alpha-quartz silica, +2% isotropic strain within the (11-20) plane
functional: BKS (force field)
V/N: 13.2 Å3/atom
experiment: unstrained SiO2 (P3221): volume 12.54 Å³/atom (diffraction)

orthorhombic strontium zirconate (Pnma, No. 62), +2.25% isotropic strain within the (001) plane
functional: SevenNet-l3i5+D3(BJ) (machine-learned potential)
V/N: 14.4 Å3/atom
experiment: unstrained SrZrO3 (Pnma): volume 13.79 Å³/atom (diffraction)